Computed values

According to rigid-ion Morse (force field), GeSi$_3$O$_8$ (Immm) (-1.5% (010) biaxial strain) has a volume of 8.5 Å3/atom.
According to DFT-PBEsol, TiTaNb2N4 (P4/mmm) has a volume of 10.2 Å3/atom.
According to DFT-r2SCAN, HfTiC2 (R-3m) (-2.25% biaxial strain in the (0001) plane) has a volume of 11.0 Å3/atom.
According to PET-OMat-S (machine-learned potential), cadmium mercury telluride (CdHgTe$_2$) (P4/mmm) has a volume of 28.9 Å3/atom.
According to PET-OMat-S (machine-learned potential), AlBNAs (Pmm2) has a volume of 12.5 Å3/atom.
According to DFT-PBE, rocksalt TiC has a volume of 10.2 Å3/atom. As measured, it has a volume of 10.13 Å³/atom (diffraction).
At the SevenNet-l3i5 (machine-learned potential) level, tin antimonide (Sn$_3$Sb$_4$) (I$\bar{4}$3d) (under 3 GPa pressure) shows a volume of 27.1 Å3/atom.
According to DFT-r2SCAN, Bi$_4$PO$_4$I (C2/m) has a volume of 20.1 Å3/atom.